Cu₂GaGe₃ (#115) by r²SCAN -> cell volume per atom 16.6 Å³/atom
Sn2GeSi (C2/m) by PBEsol -> cell volume per atom 27.4 Å³/atom
SiTe₂ (silicon ditelluride) (#72) by optPBE-vdW -> cell volume per atom 36.5 Å³/atom
Mg2Ge2P3As (C2) by PBEsol -> cell volume per atom 22.6 Å³/atom
CuAuSn (#131) by mBEEF -> cell volume per atom 18.8 Å³/atom
CsAuMnTe₂ (#67) by r²SCAN (remark: not the ground state) -> cell volume per atom 35.6 Å³/atom
InAl2N3 (P-3m1), -0.8% uniaxial strain along [11-20] by SG4 -> cell volume per atom 9.6 Å³/atom
ZrTi2Nb6 (Fmmm) by vdW-DF3-opt2 -> cell volume per atom 18.0 Å³/atom
BiAlO₂S (#99) by HISS -> cell volume per atom 15.1 Å³/atom
MgCN₂ (magnesium cyanamide) (#166), +1% uniaxial strain along [0001] by r²SCAN -> cell volume per atom 10.9 Å³/atom
ZrAuIn (#186) by r2SCAN+SOC -> cell volume per atom 21.0 Å³/atom
NaKAuAs (#40) by r2SCAN+SOC -> cell volume per atom 26.3 Å³/atom
MgTi₂O₄ (#227), +3% biaxial strain in the (110) plane by LDA -> cell volume per atom 10.7 Å³/atom
Ba₂Ni₃ (#164) by OFR2 -> cell volume per atom 27.0 Å³/atom
TiIrMgAl (#216) by PBEsol -> cell volume per atom 14.8 Å³/atom
InAl3P2As2 (Cmm2) by r²SCAN -> cell volume per atom 22.9 Å³/atom
CoCuSn₈ (#21) by HISS -> cell volume per atom 22.4 Å³/atom
NaCl-type beryllium sulphide by PBEsol -> cell volume per atom 12.1 Å³/atom
TiAu₅ (#65) by HISS -> cell volume per atom 17.4 Å³/atom
TeSe₂ (#5) by rev-vdW-DF2 -> cell volume per atom 27.6 Å³/atom
BaZn2O3 (Immm) by rigid-ion Morse (force field) (remark: doubtful: it relaxed to a cell whose proportions differ from the given one's by over 8%) -> cell volume per atom 12.9 Å³/atom
Y₆SnGeC₂ (#225) by PET-OMat-S (machine-learned potential) -> cell volume per atom 22.9 Å³/atom
SrZnSb (#12) by PBEsol -> cell volume per atom 28.5 Å³/atom
Cd₂SeTe (#59) by r2SCAN+SOC -> cell volume per atom 25.6 Å³/atom
MgAgAuGeS₄ (#82) by r²SCAN -> cell volume per atom 22.1 Å³/atom
NaZnTeH (#166) by PET-OMat-S+D3(BJ) (machine-learned potential) -> cell volume per atom 20.8 Å³/atom
NiAgCu₂ (#10) by LDA -> cell volume per atom 12.0 Å³/atom
AlGa₄NPAs₃ (#8) by HSE06 -> cell volume per atom 19.6 Å³/atom
CuV₂O₆ (copper metavanadate) (#2) by r²SCAN -> cell volume per atom 12.3 Å³/atom
V₂B₃ (#63), +2% biaxial strain in the (001) plane by SOGGA11 -> cell volume per atom 9.0 Å³/atom; vs measured: unstrained V2B3 (Cmcm): volume = 8.41 Å³/atom (diffraction)
Fe2Si (P-3m1) by TM -> cell volume per atom 10.4 Å³/atom
Ca₂VN₃ (#15) by HSEsol -> cell volume per atom 13.8 Å³/atom